DFT results

Crystal  Space group  Method  Mean atomic volume [A^3/atom]  experimental value
PNF2  Cmc21  HSE06+D3  14  volume 14.20 Å³/atom (diffraction)